Calculated properties

According to DFT-r2SCAN, CaAuSi (P4/nmm) has a resistivity ρ at 300 K of 58 uOhm cm.
At the SCAN+rVV10 level, CeFeGe3 (I4mm) (at 2.5 GPa) (remark: doubtful: the average over energy may be far from the value at the Fermi level itself, and can even change the other way) shows a density of electronic states g(E) within roughly 0.2 eV on either side of the Fermi level of 0.708 states/eV per atom.
According to DFT-HSE06, B4 zinc(II) oxide (+1.5% shear strain between [1-100] and [11-20]) has a theoretical smallest direct gap of 2.490 eV, an E_strained − E_unstrained of 0.384 meV/atom and a shearing stress of 0.687 GPa. In the lab, unstrained ZnO (P63mc) shows a band gap of 3.2 eV (300 K).
According to DFT-HSE06, Al₂In₃Sb₅ (Cm) has a heat of formation of -0.2 eV atom⁻¹.
At the rVV10 level, Bi₃Y₃La₃TeSe₂ (Cm) (remark: doubtful: it includes the strain energy of another functional's geometry) shows a LaYBiTe–LaYBiSe mixing energy (R3m endmembers as reference) of 7.125 meV/atom.
According to DFT-r2SCAN, SrCaO2 (I41/amd) (-1.5% uniaxial strain along [110]) has a unit cell dimension a of 4.974 Å, a c lattice constant of 9.953 Å, a crystal density of 4.309 g/cc, a mean NN distance of 2.413 Å, a shortest bond length from Sr to its first coordination sphere of 2.489 Å and a longest Sr bond length in the first coordination shell of 2.589 Å.
According to DFT-PBEsol, BiBa₄AsO₈ (Cmmm) (+1.5% uniaxial strain along [100], other dimensions held) has a theoretical energy gap of 1.4 eV.
According to HISS, V₂NbC₂ (R3̄m) has a cell volume per atom of 11 Å³ per atom.
At the PET-OMAD-S (machine-learned potential) level, GaCd₂AgTe₄ (I4̄2m) shows an arithmetic mean of the Voigt and Reuss shear moduli of 16.15 GPa, an isotropic Young's modulus in the Voigt–Reuss–Hill (VRH) scheme of 43.14 GPa, a stiffness matrix element C11 of 57.78 GPa, a stiffness matrix element C12 of 37.08 GPa, a stiffness matrix element C13 of 36.84 GPa and a stiffness matrix element C33 of 56.14 GPa.
According to rev-vdW-DF2, As₂Te₂Se (P2₁/m) (remark: doubtful) has a density of electronic states g(E) within roughly 0.2 eV on either side of the Fermi level of 0.302 states/eV per atom.
According to DFT-PBEsol, ε-cobalt monosilicide (remark: without LO-TO splitting) has a top zone-centre optical mode of 437 cm-1. As measured, CoSi (P213) has a highest zone-centre phonon of 420 cm⁻¹ (single crystal, infrared reflectivity).
According to PET-OMAD-S (machine-learned potential), SnSTe (F4̄3m) has a cell volume per atom of 28 Å³ per atom.
At the DFT-r2SCAN level, NiZnTe (F-43m) shows a cell volume per atom of 18 Å³ per atom.
According to optB88-vdW, GaPSe₄ (P4̄2c) (remark: without LO-TO splitting) has a top zone-centre optical mode of 409 cm-1.
At the DFT-r2SCAN level, Zn₃HgS₄ (Amm2) shows a wavenumber of the lowest-lying optical phonon at the Brillouin zone centre (negative if imaginary) of 29.24 cm-1, a lattice thermal conductivity at 300 K, averaged over x, y and z of 3.372 W m⁻¹ K⁻¹ and a lattice thermal conductivity (κ_xx + κ_yy + κ_zz)/3 at 300 K with one isotope per element of 3.462 W m⁻¹ K⁻¹.
According to HISS, Mg4Cu4As3P (I4mm) (remark: doubtful) has a theoretical energy gap of 0.5 eV.
According to MACE-MPA-0 (machine-learned potential), AuPt₂Ca₃ (P4/mmm) has a cell volume per atom of 22 Å³ per atom.
According to DFT-PBEsol, GaCuLu (P6₃/mmc) has a bulk elastic modulus of 97 GPa.
According to DFT-r2SCAN, AlHf₂C (R3m) has a cell volume per atom of 17 Å³ per atom.
According to DFT-PBEsol, CdZn₃O₂S₂ (C2) (+2% biaxial strain in the (001) plane) (remark: doubtful) has a static dielectric constant of 11.
According to DFT (LDA), Al₆ZrHf₂ (P6/mmm) (remark: doubtful: it includes the strain energy of another functional's geometry) has a heat of formation of -0.4 eV atom⁻¹.
According to DFT-PBEsol, Ba2Sb2O5 (P21/c) has a cell volume per atom of 17 Å³ per atom.
At the PET-OMAD-S (machine-learned potential) level, AlGa₂AsSe₃ (Cm) shows an arithmetic mean of the Voigt and Reuss shear moduli of 23.95 GPa, an isotropic Young's modulus in the Voigt–Reuss–Hill (VRH) scheme of 59.28 GPa, a Hill-averaged Poisson ratio of 0.237, a polycrystalline longitudinal sound velocity of 3.842 km s⁻¹, a polycrystalline transverse sound velocity of 2.254 km s⁻¹ and a θ_D from elastic constants of 257.7 K.
At the LAK level, Sn₂Sc₆N (Fm3̄m) shows a density of electronic states g(E) within roughly 0.2 eV on either side of the Fermi level of 1.090 states/eV per atom.